Simulation summary

HSE06+D3 gives C7H3ClN2O2 (P-1) a largest H–ligand distance in the first coordination shell of 1.084 Å.

TPSS predicts that MgSc2ZrO (P4/mmm) has a calculated energy band gap of 0.00 eV.

r2SCAN gives ordered Ga0.8Al0.2As (I-4) ((001)-plane biaxial strain: +1.5%, cell clamped out of plane) an effective mass of electrons of 0.06 m0.

LDA gives VMoS2Te2 (R3m) (same cell size and shape as WMoS2Te2) a total magnetic moment per atom of 0.12 Bohr magnetons per atom.

rev-vdW-DF2 gives SrPbZn2O2S2 (P3m1) (-2.4% uniaxial strain along [11-20]) an onset of the high-absorption region (α ≥ 10/μm) of 2.983 eV, an optical reflectance for 589 nm light of 23.52 %, a 589 nm refractive index of 2.883, an absorption index k at 589 nm of 0.013, a 193 nm refractive index of 2.140 and an absorption index k at 193 nm of 1.832.

r2SCAN predicts that BaMoV2O8 (P-3m1) has an atomic volume of 16.0 Å³/atom.

PBEsol gives AgAu2Sb (Pmmm) an atomic volume of 20.9 Å³/atom.

PBEsol gives kesterite-type CZTSe (under biaxial strain of +2.25% in the (110) plane) an atomic volume of 23.3 Å³/atom. Experimentally, unstrained Cu2ZnSnSe4 (I-42m) has a volume of 22.93 Å³/atom (diffraction).

r²SCAN+rVV10 gives IrNi2AgO6 (R3) (remark: doubtful) a total magnetic moment per atom of 0.22 Bohr magnetons per atom.

HSE06 predicts that K2AgMnBr6 (C2/m) (FM ordering) has a largest local spin magnetic moment μ_spin of 4.261 Bohr magnetons.

PBEsol predicts that LaCe2Fe3Ge9 (Fmm2) has a density of electronic states g(E) within roughly 0.4 eV on either side of the Fermi level of 1.358 states/eV per atom.

v2-sregTM predicts that HfMo3Se2Te6 (P3m1) (uniaxially strained by +2.4% along [0001], zero transverse strain) has a calculated energy band gap of 0.00 eV.